{"compound": "tetragonal Mn2Sb", "space_group": "P4/nmm", "method": "r²SCAN", "atomic volume [Å³/atom]": 19, "experiment": "volume = 18.17 Å³/atom (diffraction)"}
{"compound": "Y6Bi17TcO36", "space_group": "P1", "method": "HSEsol", "computed E_gap [eV]": 2.6}
{"compound": "CaO2", "space_group": "Pa-3", "method": "r²SCAN", "computed E_gap [eV]": 4.1}
{"compound": "Ca3Pd4As4 (110) surface", "space_group": "Pmmm", "method": "r²SCAN", "surface energy σ [J/m^2]": 0.9}
{"compound": "Ag3Sn", "space_group": "Pmmn", "method": "LDA", "magnetization M [μ_B/atom]": 0.0}
{"compound": "SrTa2Sb2O9", "space_group": "Fmm2", "method": "DD-r2SCANH with spin-orbit coupling", "offset of the lowest direct gap above the band gap computed with DD-r²SCANH [eV]": 0.38}
{"compound": "Ni3(AsO4)2 (010) surface", "space_group": "Cmce", "method": "learned potential, on a structure that it relaxed and DFT didn't", "E_ads(H) from an ML potential on its own relaxed geometry without DFT relaxation [eV]": -2.02}
{"compound": "K2NiP2", "space_group": "Cmcm", "method": "r²SCAN", "magnetization M [μ_B/atom]": 0.0}
{"compound": "AgZn2AlTe4", "space_group": "I-42m", "method": "r²SCAN", "atomic volume [Å³/atom]": 30}
{"compound": "NaZr3N4", "space_group": "R-3m", "system": "(0001) surface", "method": "r²SCAN", "remark": "on (0001), N next to Na, H to N", "r²SCAN co-adsorption energy of adjacent NH3 fragments [eV]": -0.74}
{"compound": "KEuAsSe3", "space_group": "P2_1/c", "method": "HSE", "computed E_gap [eV]": 1.7}
{"compound": "Cu2GaGePS3", "space_group": "Cm", "method": "DD-r2SCANH with spin-orbit coupling", "computed E_gap [eV]": 1.4}
{"compound": "NbVC", "space_group": "P3m1", "method": "r²SCAN", "bulk modulus B0 [GPa]": 228}
{"compound": "Zn31SnO16S16", "space_group": "C2", "method": "r2SCANh", "atomic volume [Å³/atom]": 15}
{"compound": "SrPdCd2 (010) surface", "space_group": "Cmcm", "method": "r²SCAN", "work function Φ [eV]": 2.6}
{"compound": "CaAu6 (11-2) surface", "space_group": "C2/c", "method": "r²SCAN", "surface energy σ [J/m^2]": 1.0}
{"compound": "Ti6N", "space_group": "P-31c", "method": "r²SCAN", "atomic volume [Å³/atom]": 15}
{"compound": "CdZn4O5", "space_group": "Cc", "method": "r²SCAN", "mass density [g/cm^3]": 5.97, "decomposition energy (negative if stable) [meV per atom]": 24, "cohesive energy of the solid [eV atom⁻¹]": 3.63}
{"compound": "CuTi4V7O28", "space_group": "P1", "method": "r²SCAN", "mass density [g/cm^3]": 2.81, "decomposition energy (negative if stable) [meV per atom]": 99, "cohesive energy of the solid [eV atom⁻¹]": 5.85}
{"compound": "LaBiO3", "space_group": "R3c", "method": "r2SCAN+rVV10", "bulk modulus B0 [GPa]": 63}
{"compound": "Ta4GaC3", "space_group": "P6_3/mmc", "method": "r²SCAN", "atomic volume [Å³/atom]": 13}
{"compound": "Dy3GaO6", "space_group": "Cmc2_1", "method": "r2SCAN+rVV10", "ΔEf [eV atom⁻¹]": -3.5}
{"compound": "RbClF", "space_group": "I4/mmm", "method": "r2SCAN+rVV10", "ΔEf [eV atom⁻¹]": -2.1}
{"compound": "ordered Cu3Ta0.25Nb0.75Te4", "space_group": "I-43m", "method": "HSEsol", "computed band-gap energy (incl. SOC) [eV]": 1.45, "mass density [g/cm^3]": 6.56, "decomposition energy (negative if stable) [meV per atom]": 0}